Simulation summary

Formula, Space group, Case, Theory, Remark, Result, observed
cubic Mn3AlC (manganese aluminum carbide), "Pm-3m, #221", treated as non-magnetic, DFT (PBE), -, density of states N(E) averaged over approximately E_F ± 0.4 eV 1.566 states/eV per atom; total energy relative to the ferromagnetically initialized calculation 152.6 meV per Mn atom, -
WMoSe4 (tungsten molybdenum selenide), -, "two-dimensional crystal, under an in-plane biaxial strain of +2.4%", DFT (PBEsol), -, nearest-neighbor distance averaged over all atoms 2.533 angstrom; height difference Δz between the highest and lowest atoms 3.282 angstrom; shortest center-to-vertex distance in the Mo coordination polyhedron 2.533 angstrom; longest center-to-vertex distance in the Mo coordination polyhedron 2.539 angstrom, -
rhombohedral intermetallic PtRhCu2, "R3m, #160", constrained to the PtNiCu2 lattice, LAK, -, density of states N(E) averaged over approximately E_F ± 0.2 eV 0.939 states/eV per atom; avg. Fermi velocity v_F 3.804 10⁵ m/s, -
L12 Fe3Ga, -, -1.6% axial strain in the [001] direction, DFT (PBE), -, volume per atom 12.2 Å³ per atom, unstrained Fe3Ga (Pm-3m): volume = 12.67 Å³/atom (diffraction)
hexagonal GaGe (gallium germanide), "P6_3/mmc, #194", -, PET-MAD-S 1.6 (machine-learned potential), -, heat of formation 0.25 eV atom⁻¹, -
Rh5Ga2As, Pbam, +1% biaxial strain in the (100) plane, MACE-MPA-0 (machine-learned potential), -, volume per atom 14.4 Å³ per atom, -
CuAlCr4S8, F-43m, at 3 GPa, DFT (PBE), -, lattice parameter along the a axis 9.860 angstrom; density 3.845 g/cm³; nearest-neighbor distance averaged over all atoms 2.295 angstrom; shortest center-to-vertex distance in the S coordination polyhedron 2.270 angstrom; longest center-to-vertex distance in the S coordination polyhedron 2.426 angstrom; (V − V_0)/V_0 -3.028 %, "CuAlCr4S8 (F-43m) at ambient pressure: a = 9.941 Å (300 K, synchrotron powder XRD)"
rhombohedral Rb2CrMo3O12 (rubidium chromium molybdenum oxide), "R-3m, #166", -, PBE+U, -, lattice parameter along the a axis 7.312 angstrom; cell length c 17.47 angstrom, -
B1 MgS, -, +1.5% (001) biaxial strain, DFT (PBE), -, density 2.572 g/cm³; nearest-neighbor distance averaged over all atoms 2.589 angstrom; shortest center-to-vertex distance in the S coordination polyhedron 2.589 angstrom; longest center-to-vertex distance in the S coordination polyhedron 2.651 angstrom; ε_⊥ (normal to the (001) plane) -0.867 %, "unstrained MgS (cubic, Fm-3m): density = 2.68 g/cm³ (298 K)"
trigonal Al3BN4, "P3m1, #156", external pressure of 2 GPa, DFT-LDA, -, lattice parameter along the a axis 2.954 angstrom; cell length c 9.554 angstrom; density 3.399 g/cm³; nearest-neighbor distance averaged over all atoms 1.740 angstrom; shortest center-to-vertex distance in the B coordination polyhedron 1.505 angstrom; longest center-to-vertex distance in the B coordination polyhedron 1.505 angstrom, -
trigonal In6Sb5N, "P31m, #157", -, DFT (r2SCAN), -, lattice parameter along the a axis 7.675 angstrom; cell length c 7.271 angstrom; density 5.873 g/cm³; nearest-neighbor distance averaged over all atoms 2.551 angstrom; shortest center-to-vertex distance in the N coordination polyhedron 2.195 angstrom; longest center-to-vertex distance in the N coordination polyhedron 2.227 angstrom, -
Cs2PbTe3, Cmcm, -, DFT (PBEsol), -, density 5.330 g/cm³; nearest-neighbor distance averaged over all atoms 3.214 angstrom; lattice parameter along the a axis 16.68 angstrom; b-axis lattice constant 10.69 angstrom; cell length c 5.982 angstrom; mean distance between the Te site and its first-shell neighbors 2.964 angstrom, -
CrAlO2Cl2, Pmm2, -, LDA+U, doubtful, directional harmonic mean hole mass ⟨1/m_h*⟩⁻¹ 1.123 m_0, -
Rb2YAuCl6, Fm-3m, -, DFT (PBE), -, heat of formation -1.71 eV atom⁻¹, -
trigonal Ga3NAs2, "P3m1, #156", -, PET-OMAD-S (machine-learned potential), -, volume per atom 18.7 Å³ per atom, -
rhombohedral CdSnSb2 (cadmium tin antimonide), "R3m, #160", -, DFT (PBEsol), -, volume per atom 34.4 Å³ per atom, -